compound, space group, case, theory, remark, result, expt.
Ag₄C₂S₃O₃, Pm, -, DFT (PBEsol), -, calculated band gap E_g 1.55 eV, -
Mg-Au-Cu-Ga compound MgAuCuGa, F-43m, -, SG4, -, ΔE_f -0.27 eV/atom, -
Zn₃MgSe₂Te₂, Cm, -, HSE06 hybrid DFT, -, calculated E_g (direct) 1.869 eV, -
barium iridium oxide (Ba₂IrO₄), I4/mmm, "-1.5% uniaxial strain along [110], other dimensions held", DFT (PBEsol), -, frequency of the lowest Γ-point optical mode (negative values denote imaginary frequencies) 94.71 1/cm, -
magnesium sulfide (MgS), P4₂/mnm, +1% biaxial strain in the (110) plane, DSH, -, calculated E_g (direct) 5.405 eV, -
HgMn₃S₂Se₂, R3m, -, r2SCAN meta-GGA, not the ground state, density ρ 4.884 g cm⁻³; average nearest-neighbor distance 2.498 Å; unit cell dimension a 4.136 Å; c-axis length 40.43 Å; average distance from the Mn site to its 4 nearest neighbors 2.522 Å, -
stannite-type InMn₂CuSe₄, I-42m, -2.25% biaxial strain in the (001) plane, HSE06 hybrid DFT, -, unit cell dimension a 5.735 Å; c-axis length 12.12 Å; density ρ 5.035 g cm⁻³; average nearest-neighbor distance 2.489 Å; distance from manganese to the closest atom in its first coordination shell 2.545 Å; d_max from Mn to its first coordination shell 2.545 Å, "unstrained InMn2CuSe4 (I-42m): a = 5.811, c = 11.574 Å (powder X-ray diffraction)"
SnMg3SeTe3, Pmm2, -, HISS, -, calculated E_g (direct) 1.919 eV, -
Ta-Nb-Co-Ag compound TaNbCo₃Ag, R3m, -, r2SCAN meta-GGA, -, frequency of the lowest Γ-point optical mode (negative values denote imaginary frequencies) -98.95 1/cm, -
Hf2Mn3Ir, R-3m, -, r2SCAN meta-GGA, not the ground state, frequency of the lowest Γ-point optical mode (negative values denote imaginary frequencies) 99.34 1/cm, -
tin zinc oxide (Sn₃ZnO₄), Amm2, -, rVV10, -, ΔE_f -1.36 eV/atom, -
Sr₂H₃Br, P-3m1, -, DFT (PBEsol), -, static dielectric constant κ 10.9, -
sodium indium aluminum selenide (Na₂InAlSe₄), I-4, -, HSE06 hybrid DFT, -, ΔE_f -1.07 eV/atom, -
Ti-Mo compound Ti₂Mo, Cmcm, -, DFT (PBEsol), -, average volume per atom 15.9 Å3/atom, -
Ca-Ga compound CaGa₃, Pm-3m, -, HSE06 hybrid DFT, -, C44 38.04 GPa; ν_H 0.204; longitudinal wave speed c_L in a polycrystal 4.236 km s⁻¹; transverse acoustic velocity v_T in polycrystalline form 2.584 km s⁻¹; Debye temperature derived from elastic moduli 311.6 K, -
Ta₂CN, Amm2, -, vdW-DF-cx, -, average volume per atom 11.7 Å3/atom, -